PBEsol+D3 gives defect chalcopyrite Ga2HgS4 an average volume per atom of 21.7 A^3/atom. Experiment gives it a volume of 22.21 Å³/atom (diffraction). GGA-PBEsol gives InZnCuBa (#160) (in the unit cell of BaPtZnIn) a density of states within about 0.2 eV of the Fermi energy of 0.679 states/eV per atom, a Fermi velocity averaged over the Fermi surface of 4.121 10⁵ m/s, a directionally averaged bare plasma frequency of 4.471 eV, a free-carrier plasma energy in the ab plane of 4.983 eV, a free-carrier plasma energy in the c direction of 3.210 eV and an orientation-averaged ρλ product of 16.04 10⁻¹⁶ Ω m². GGA-PBEsol predicts that Al2CaO4 (#11) (-2.4% [100] uniaxial strain) has an energy relative to the unstrained structure of 7.494 meV atom⁻¹ and a tension-positive uniaxial stress of -9.841 GPa. r2SCAN+D3(BJ)-ATM gives InHf3 (#69) (remark: doubtful: the average over energy may be far from the value at the Fermi level itself, and can even change the other way) a density of states within about 0.4 eV of the Fermi energy of 0.762 states/eV per atom. HSE gives PtHfS2Se2 (#12) a calculated E_gap of 0.74 eV. optB88-vdW predicts that PtNiCa2N (#123) has a calculated E_gap of 0.00 eV. rVV10 predicts that GaAlIn2Se4 (#121) has an average volume per atom of 26.8 A^3/atom. r²SCAN predicts that ScAl2B2N5 (Imm2) has a CBM effective mass of 0.46 m_0. GGA-PBEsol gives GaLiTe2 (#166) an average volume per atom of 23.8 A^3/atom. HSE gives WRh (Pmma) (+2.4% biaxial strain in the (010) plane) an average volume per atom of 14.9 A^3/atom. AM05 gives Ni2CoPt6Zn3 (#12) (in the unit cell of Mg3Pt6CoNi2) a density of states within about 0.4 eV of the Fermi energy of 0.893 states/eV per atom, a spin polarization around the Fermi energy of -36.99 % and a maximum site-projected spin moment of 1.879 μB. r2SCAN+SOC predicts that Hg3K3Rb3Te2Se (#44) (at 3 GPa) has an average volume per atom of 31.8 A^3/atom.